Calculated properties

Task: estimate the DFT-PBE result for ordered Hf0.5Zr0.5O2 [#123].
Answer: volume 11 Å³/atom

Q: What does EAM (force field) give for Fe2CoNi [#156]?
A: The volume is 11 Å³/atom.

Q: What does DFT-r2SCAN give for InGaAlP3 [#156] (+1% (0001) biaxial strain)?
A: The volume is 22 Å³/atom.

Task: estimate the PET-MAD-S 1.6 (machine-learned potential) result for ordered Li4Si0.5Ge0.5O4 [#38] (ε_[010] = -0.5%, uniaxial).
Answer: volume 9 Å³/atom

Task: estimate the optB86b-vdW result for wurtzite silicon carbide.
Answer: volume 10 Å³/atom
In the lab, it shows a volume of 10.34 Å³/atom (diffraction).

Task: estimate the SevenNet-l3i5 (machine-learned potential) result for CaPbNb2O6 [Amm2] (-1.5% uniaxial strain along [100]).
Answer: volume 14 Å³/atom

Task: estimate the MACE-MPA-0 (machine-learned potential) result for Al2Co [#139].
Answer: volume 13 Å³/atom

Task: estimate the SevenNet-0 (machine-learned potential) result for Li6NBr3 [#225] (under 8 GPa).
Answer: volume 15 Å³/atom
Experiment gives Li6NBr3 (Fm-3m) at ambient pressure a volume of 17.59 Å³/atom (diffraction).

Task: estimate the SevenNet-0 (machine-learned potential) result for CZTSe [#121].
Answer: volume 24 Å³/atom
Measurements on Cu2ZnSnSe4 (I-42m) find a volume of 22.93 Å³/atom (diffraction).

Q: What does DFT-PBEsol give for W5Co [Cmmm] (at 7.5 GPa)?
A: The volume is 15 Å³/atom.

Task: estimate the SevenNet-l3i5 (machine-learned potential) result for In2GaAs2Sb [#156].
Answer: volume 30 Å³/atom

Task: estimate the PET-OMat-S (machine-learned potential) result for PdPb2 [#140].
Answer: volume 24 Å³/atom
Experiment gives PdPb2 (I4/mcm) a volume of 22.95 Å³/atom (diffraction).

Q: What does DFT-PBE give for SrPdF4 [#140]?
A: The volume is 16 Å³/atom.

Q: What does PET-MAD-S 1.6 (machine-learned potential) give for Pd2Ag [#63] (under 8 GPa)?
A: The volume is 15 Å³/atom.

Q: What does SevenNet-0+D3(BJ) (machine-learned potential) give for ordered Hf0.25Ti0.75O2 [#10] (-1.5% (100) biaxial strain)?
A: The volume is 11 Å³/atom.

Task: estimate the GFN1-xTB (tight binding) result for 2H-germanium carbide (under 1.5 GPa).
Answer: volume 12 Å³/atom